Computed values

r²SCAN gives Ca₂MnN₃ in P1̄ a square root of the a-axis mean-square displacement of N at 298 K of 0.103 Å, a root-mean-square displacement of nitrogen atoms along b at 298 K of 0.089 Å and a u_rms,∥c(N, 298 K) of 0.084 Å. r²SCAN predicts that CeHf3O8 in P1 has a mh* (Fröhlich model) of 2.9 m0. r²SCAN predicts that CoIn₃ in P4₂/mnm (calculated at 600 K) (remark: metallic, and in good metals electrons carry most of the heat; by r2SCAN, their part is 17 W/(m K) at 300 K; the lattice part leaves out scattering by electrons, so may be too high) has a κ_lat of 0.93 W m⁻¹ K⁻¹, a lattice thermal conductivity κl in the absence of isotopic disorder of 0.93 W m⁻¹ K⁻¹, a lattice thermal conductivity at a grain size of 100 nm of 0.81 W m⁻¹ K⁻¹, a lattice thermal diffusivity of 0.47 mm²/s, an isochoric heat capacity per unit volume of 2.00 MJ/(m³ K) and an anharmonic linewidth/frequency (heat-capacity-weighted, %) of 5.7. HSE06 + spin-orbit coupling predicts that electrons in CaTiF₆ in Fm3̄m (remark: The electrons are so heavy that they may hop rather than move in bands, which the calculation assumes) has an absolute Seebeck coefficient S(T = 600 K) at doping level N = 1e+18 cm⁻³ of -870 μV K⁻¹, an absolute Seebeck coefficient S(T = 600 K) at doping level N = 1e+19 cm⁻³ of -672 μV K⁻¹, an absolute Seebeck coefficient S(T = 600 K) at doping level N = 1e+20 cm⁻³ of -473 μV K⁻¹ and an absolute Seebeck coefficient S(T = 600 K) at doping level N = 1e+21 cm⁻³ of -273 μV K⁻¹. r²SCAN predicts that AgCuF4 in P21/c has an average phonon frequency ⟨ω⟩ of 237 cm^-1, a Debye temperature from the mean lattice vibrational frequency of 455 K, a maximum phonon gap of 52 cm^-1, a zero-point vibrational energy (ZPVE) of 44.1 meV/atom and a specific heat at constant volume at 298 K of 0.530 J g⁻¹ K⁻¹. r²SCAN predicts that the Si 2p core level of orthorhombic PtSi in Pnma (reference: silicon, in space group 227) has an electron binding energy with the Fermi level taken as zero of 100.26 eV, a core-level ΔEb of 1.47 eV, a core-level binding energy shift due to initial-state effects of 1.88 eV and a core-level shift due to final-state effects of -0.41 eV. r²SCAN predicts that MoP in P6̄m2 has a square root of the per-axis mean-square displacement (MSD) of Mo at 298 K of 0.049 Å and a square root of the per-axis mean-square displacement (MSD) of P at 298 K of 0.057 Å. r²SCAN and r²SCAN+rVV10 gives Au₂GeS₃ in Cmc2₁ a refractive index for polarisation parallel to the a-axis of 2.360, a refractive index nb (E ∥ b) of 2.694 and an index of refraction for c-polarized light of 2.747. r²SCAN+rVV10 gives InS in P6₃/mmc a volume of 26 Å³/atom. In the lab, InS (Pnnm) shows a volume of 23.29 Å³/atom (diffraction). r²SCAN + spin-orbit coupling predicts that electrons in HgCdSe₂ in Pmn2₁ (remark: The undoped crystal's own electrons and holes change the coefficient by 10 μV/K or more up to 10¹⁸ per cm³ at 600 K and up to 10¹⁹ at 900 K, and the second set's often at heavier doping and lower temperature too. Those values hang on the gap, and on giving electrons and holes the same relaxation time. r2SCAN usually makes a gap too narrow. HSE06 gives these bands a gap of 0.56 eV) has an absolute Seebeck coefficient S(T = 300 K) at doping level N = 1e+18 cm⁻³ of -97 μV K⁻¹ and an absolute Seebeck coefficient S(T = 300 K) at doping level N = 1e+19 cm⁻³ of -40 μV K⁻¹. HSE06 + spin-orbit coupling predicts that holes in AuAsTe in Pca2₁ has an absolute Seebeck coefficient S(T = 600 K) at doping level N = 1e+18 cm⁻³ of 630 μV K⁻¹, an absolute Seebeck coefficient S(T = 600 K) at doping level N = 1e+19 cm⁻³ of 441 μV K⁻¹, an absolute Seebeck coefficient S(T = 600 K) at doping level N = 1e+20 cm⁻³ of 250 μV K⁻¹ and an absolute Seebeck coefficient S(T = 600 K) at doping level N = 1e+21 cm⁻³ of 95 μV K⁻¹. r²SCAN+rVV10 and r²SCAN predicts that Ag₂Ga₂Te₃S in C2 (remark: signs depend on the cell's orientation) has a piezoelectric strain constant d34 of 2.8 pC/N and a piezoelectric strain constant d36 of 2.8 pC/N. r²SCAN gives sulvanite Cu₃NbSe₄ a low-frequency dielectric constant of 7. r²SCAN gives Y3O3Se in R-3 (at 300 K) a cutoff frequency for 50% of the phonon heat transport of 70 cm^-1 and a cutoff frequency for 90% of the phonon heat transport of 134 cm^-1. r²SCAN + spin-orbit coupling gives holes in Pb₄Zr₃TiO₁₂ in Cm an absolute Seebeck coefficient S(T = 300 K) at doping level N = 1e+18 cm⁻³ of 570 μV K⁻¹, an absolute Seebeck coefficient S(T = 300 K) at doping level N = 1e+19 cm⁻³ of 372 μV K⁻¹, an absolute Seebeck coefficient S(T = 300 K) at doping level N = 1e+20 cm⁻³ of 186 μV K⁻¹ and an absolute Seebeck coefficient S(T = 300 K) at doping level N = 1e+21 cm⁻³ of 65 μV K⁻¹. r²SCAN+U gives Na6MnCl8 in Fm-3m a largest phonon frequency in the Brillouin zone of 263 cm^-1, a frequency of the highest longitudinal optical (LO) mode at the Γ point of 263 cm^-1, an average phonon frequency ⟨ω⟩ of 151 cm^-1, a Debye temperature from the mean lattice vibrational frequency of 290 K, a maximum phonon gap of 0 cm^-1 and a zero-point vibrational energy (ZPVE) of 28.1 meV/atom.